First-principles data

MgCd2Bi2 [P-3m1]
functional: MACE-MPA-0 (machine-learned potential)
enthalpy of formation: -0.05 eV per atom

Hf<sub>4</sub>RhPd [P4/mmm, #123]
functional: DFT (PBEsol)
remark: without LO-TO splitting
highest Γ-point phonon frequency: 176 cm⁻¹

LiSnP [P6<sub>3</sub>mc, #186]
functional: DFT (PBEsol)
average volume per atom: 19.8 A^3/atom

AlB2-type VB<sub>2</sub>
functional: TM
DOS near E<sub>F</sub> (about ±0.4 eV): 0.389 states/eV per atom

SrAl2O4 [Fd-3m]
functional: DFT (PBEsol)
enthalpy of formation: -2.84 eV per atom
measured: SrAl2O4 (P21): formation enthalpy -2338.9 kJ/mol (298 K)

Al<sub>4</sub>NP<sub>2</sub>Sb [P-4m2, #115], biaxial ε<sub>∥</sub> = +1.6%, (110) plane
functional: DFT (PBEsol)
lowest zone-center optical phonon frequency (negative if imaginary): 59.94 cm⁻¹

MgZnSe<sub>2</sub> [R3m, #160], biaxial ε<sub>∥</sub> = -1.2%, (0001) plane
functional: DFT (r2SCAN)
E<sub>strain</sub>: 2.507 meV/atom
average in-plane stress (σ<sub>xx</sub> + σ<sub>yy</sub>)/2 (tensile > 0): -1.336 GPa

HfIr<sub>3</sub> [Pm-3m, #221]
functional: DFT (r2SCAN)
average volume per atom: 15.3 A^3/atom
measured: volume 15.13 Å³/atom (diffraction)

ZrIn2Si [I4/mmm]
functional: DFT (r2SCAN)
volumetric mass density: 7.181 g/cm^3
average distance from each atom to its closest neighbor: 2.864 Å
lattice parameter a: 4.050 Å
unit-cell edge length c: 9.837 Å
⟨d⟩ from the Si site to its 12 NNs: 3.079 Å

ScAlO<sub>3</sub> [P2<sub>1</sub>/m, #11]
functional: r2SCAN+D3(BJ)-ATM
remark: doubtful
hole effective mass m<sub>h</sub>* harmonically averaged over directions: 2.260 mₑ

ScAlB<sub>4</sub> [P6/mmm, #191], (2+2) SL
functional: r2SCAN+D3(BJ)
average volume per atom: 9.1 A^3/atom

Ta<sub>2</sub>Nb<sub>2</sub>AsBi<sub>3</sub> [Pmm2, #25]
functional: HSEsol
calculated VBM–CBM gap: 0.00 eV